CdZn5S3O3 [P3m1] by LDA → E_form -1.10 eV/atom
Heusler Co2FeGe [Fm-3m, No. 225] by PBE (remark: doubtful: it includes the strain energy of another functional's geometry) → E_form -0.10 eV/atom; vs observed: formation enthalpy = -0.12 eV per atom (give or take 0.022, at 298 K, by direct synthesis calorimetry)
Sn2GeSSe5 [Cm, No. 8] by r2SCAN (remark: doubtful: it includes the strain energy of another functional's geometry) → E_form -0.33 eV/atom
Al4ScYN6 [Cm, No. 8] by PBE → E_form -1.44 eV/atom
BiKO3 [R-3c, No. 167] by PBEsol+D3 → E_form -1.16 eV/atom
Ge2Si [C2/m, No. 12] by PBE → E_form 0.02 eV/atom
Sc3YB8 [P6/mmm, No. 191] by r2SCAN → E_form -0.81 eV/atom
Al4GaAs5 [I-4, No. 82] by PET-MAD-S 1.6+D3(BJ) (machine-learned potential) → E_form -0.56 eV/atom
AlKF4 [P4/mbm, No. 127] by rSCAN (remark: doubtful: it includes the strain energy of another functional's geometry) → E_form -3.64 eV/atom
AlInZnO4 [Imma, No. 74] by PBE+D3(BJ) (remark: doubtful: it includes the strain energy of another functional's geometry) → E_form -2.03 eV/atom
W2ZrHfN4O4 [Cm, No. 8] by PBEsol → E_form -1.78 eV/atom
Sb2SSeTe [R3m] by MACE-MPA-0+D3(BJ) (machine-learned potential) → E_form -0.23 eV/atom
TeO2 [P43212] by MACE-MPA-0 (machine-learned potential) → E_form -1.21 eV/atom; vs observed: formation enthalpy = -322.7 kJ/mol (298.15 K)
Ni2PtPdTi4Si4 [Pm, No. 6] by LDA (remark: doubtful: it includes the strain energy of another functional's geometry) → E_form -0.94 eV/atom
ZrAsPS6 [Pm, No. 6] by PBE → E_form -0.57 eV/atom
NbTa3Al4O16 [Immm, No. 71] by r2SCAN → E_form -3.17 eV/atom
PbGeAs2 [Cm, No. 8] by LDA (remark: doubtful: it includes the strain energy of another functional's geometry) → E_form 0.12 eV/atom
AlBSbAs [Pm] by LAK (remark: doubtful: it includes the strain energy of another functional's geometry) → E_form 0.13 eV/atom
Ca3Ba3K2 [R3m, No. 160] by LDA (remark: doubtful: it includes the strain energy of another functional's geometry) → E_form 0.17 eV/atom
CdMg2O3 [Immm, No. 71] by PBE (remark: doubtful: it includes the strain energy of another functional's geometry) → E_form -2.04 eV/atom
TaTiO4 [Cmmm] by SevenNet-l3i5 (machine-learned potential) → E_form -2.85 eV/atom
As2Se3 [C2/m, No. 12], 2D sheet, 1 layer thick by PBE+rVV10L (remark: doubtful: it includes the strain energy of another functional's geometry) → E_form -0.05 eV/atom
MoWSeS3 [P3m1, No. 156] by r²SCAN+rVV10 → E_form -0.92 eV/atom
Cd3F2Br4 [I4/mmm] by PET-MAD-S 1.6 (machine-learned potential) → E_form -1.44 eV/atom